Simulation summary

trigonal LiRuF6 in P-31c by r²SCAN → theoretical density 3.81 g cm⁻³, formation energy with respect to competing phases 6 meV atom⁻¹, cohesive energy Ec 3.98 eV per atom
orthorhombic ScFeP in Pnma by r²SCAN → theoretical density 5.05 g cm⁻³, formation energy with respect to competing phases 62 meV atom⁻¹, cohesive energy Ec 5.09 eV per atom, electronic density of states at the Fermi level N(EF) 0.19 per eV per atom
monoclinic BiAuF6 in C2/c by HSE06 → calculated band gap Eg 3.49 eV
Eu2CoRhN2 in Pmmm by PBEsol → energy to promote an f electron to empty band states (Hubbard-I limit) 6.8 eV
orthorhombic CuSiO3 in Pmma by PBE → formation energy from the elements -1.82 eV per atom
rhombohedral Cs2(AsF6)F in R-3 by r²SCAN → formation energy from the elements -2.63 eV per atom
AlCl3 in P21/c by r2SCAN+rVV10 → formation energy from the elements -1.78 eV per atom; vs observed: AlCl3 (CrCl3 type): formation enthalpy -168.58 kcal/mol (298 K)
orthorhombic SrHfF6 in Cmme by PBE → mean atomic volume 14.2 A^3/atom; vs observed: SrHfF6 (P21/c): volume 15.94 Å³/atom (293 K, diffraction)
hexagonal CaEuAs2 in P-6m2 by r²SCAN → shear modulus 31 GPa, Young's modulus E 76 GPa
BaCl2 in P-62m by HSE06 → calculated Eg^dir 5.85 eV
orthorhombic Cu2SnSiSe4 in Ama2 by r²SCAN → net spin moment 0.00 μB/atom
Ca5CdPb3 in P-62m, no spin by r²SCAN → formation energy from the elements -0.61 eV per atom
monoclinic Li2CO3 in Cm by HSE06 → calculated band gap Eg 6.92 eV; vs observed: Li2CO3 (C2/c): optical gap 7.5 eV (roughly, between 7.1 and 7.6 eV by the onset's assumed shape, at 295 K, by reflection electron energy loss spectroscopy)
ZnPtO3 in R-3 by r2SCAN+rVV10 → formation energy from the elements -1.05 eV per atom
cubic Ra2BiFeO6 in Fm-3m by r2SCAN+U → formation energy from the elements -2.09 eV per atom
orthorhombic CsLu5Se8 in Immm by r2SCAN+rVV10 → mean atomic volume 28.3 A^3/atom
MnFeScO4 in P-4m2 by r²SCAN → theoretical density 4.58 g cm⁻³, formation energy with respect to competing phases 30 meV atom⁻¹, cohesive energy Ec 5.85 eV per atom
tetragonal CoBr2 in I-42d by r2SCAN+U → maximum altermagnetic spin splitting 0.23 eV, energy gain of the most stable altermagnetic configuration over the lowest non-altermagnetic one 5.8 meV per magnetic atom
hexagonal SrHg2F6 in P-62m by r2SCAN+rVV10 → formation energy from the elements -2.53 eV per atom
monoclinic Sr5H4Br6 in C2/m, ISPIN = 1 by PBE → formation energy from the elements -1.48 eV per atom
monoclinic ArFeF4 in P21/c by r2SCAN+rVV10 → formation energy from the elements -1.86 eV per atom
cubic MgRh2Sn in Fm-3m by r²SCAN → mean atomic volume 15.5 A^3/atom
monoclinic Ba2GeTe2Se2 in P21/m by r2SCAN+rVV10 → formation energy from the elements -1.45 eV per atom
monoclinic Cs3LaBr6 in P21/c by r²SCAN → mean atomic volume 46.4 A^3/atom